Simulation summary

crystal	symmetry	system	lab value	method	remark	result
triclinic Pd3PtSe4S4	P-1	-	-	PBEsol	doubtful: the gap is so narrow that the bands may be crossed or inverted	calculated E_gap 0.1 eV
orthorhombic PtNiSi2 (100)	Pmn2_1	film thickness 5.3 Å	-	RPBE	-	density of states N(E) averaged over approximately E_F ± 0.2 eV 0.471 states/eV per atom
trigonal Al4TeSeS2	P3m1	mercury at the aluminum position (site 1 of 4), 1 in every 16 substituted	-	PBE+D3(BJ)	-	substitution energy E_sub 1.5 eV
rhombohedral GeBi2Te4	R-3m	-	volume = 29.61 Å³/atom (diffraction)	rev-vdW-DF2	-	atomic volume 32 A^3/atom
orthorhombic GdCo3Ni2	Cmmm	-	-	PBEsol	not the ground state	average bond length from Co to its 6 closest atoms 2.388 Å
FeCo2	-	(0001)-cut slab, roughly 12 Å in thickness, a {111} face of the cubic parent, outermost cobalt substituted with palladium	-	PW91	-	work function 4.8 eV
orthorhombic ordered GeS0.5Se0.5	Pmc2_1	ultrathin sheet, layer count 1	-	r2SCAN	-	EA 3.3 eV
half-Heusler ScPtSb	F-43m	-	-	r2SCAN	-	calculated widest gap in the density of states around E_F 0.755 eV; calculated ε(lowest unoccupied) − ε(highest occupied) 0.755 eV
trigonal CsInI2	P-3m1	-	-	PBEsol	-	m_h* (harmonic average over directions) 1.241 m0
orthorhombic ordered In0.75Ga0.25Sb	Amm2	-	-	PBE+D3(BJ)	-	ΔE_f -0.1 eV per atom
tetragonal WSi2	I4/mmm	(001) surface, 3.9 Å film	WSi2 (I4/mmm): work function = 4.7 eV (approximate mid-value of reported values)	r2SCAN	-	work function 4.5 eV
3R-gallium monoselenide	-	ultrathin sheet, 2 layers thick	GaSe (P-6m2): ionisation energy = 5.4 eV (ultraviolet photoemission in ultrahigh vacuum)	revPBE+D3(BJ)	-	valence band maximum below the vacuum level 5.4 eV
tetragonal AgAu	P4/mmm	-	-	PBEsol	-	atomic volume 17 A^3/atom
tetragonal NbBi	I4_1md	-	-	PBE	-	unit-cell parameter a 3.843 Å; c 12.56 Å; ρ 10.81 g/cm^3; nearest-neighbor distance averaged over all atoms 2.886 Å; average bond length from Nb to its 6 closest atoms 2.890 Å
rhombohedral TiHfCN (11-20)	R3m	film thickness 9.4 Å	-	PBE	-	work function 3.0 eV
FePt	R-3m	(11-20) surface, 4.0 Å film	-	PBEsol	-	surface energy γ 2.3 J m⁻²